We ran PBEsol on Pb4V2O21Se6 [Fdd2, orthorhombic] and found that its lattice parameter along the a axis is 12.205 angstrom, its unit cell dimension b is 24.957 angstrom and its c-axis lattice parameter is 13.047 angstrom. Measurements on it find a = 12.215, b = 25.029, c = 13.015 Å (296 K, diffraction, on the paper's own axes).

When orthorhombic CoHoO3 is calculated with revTPSS, the lattice parameter along the a axis is 5.453 angstrom, the unit cell dimension b is 7.334 angstrom and the c-axis lattice parameter is 5.070 angstrom. In experiments on it, a = 5.416, b = 7.375, c = 5.144 Å (diffraction, on the paper's own axes).

When B6O [R-3m, rhombohedral] is calculated with vdW-DF-cx, the lattice parameter along the a axis is 5.390 angstrom and the c-axis lattice parameter is 12.306 angstrom. As measured, it has a = 5.367, c = 12.325 Å.

We ran HSEsol on C15 Ir2Nd and found that its lattice parameter along the a axis is 7.562 angstrom. Experimentally, it has a = 7.605 Å (C15 Cu2Mg type).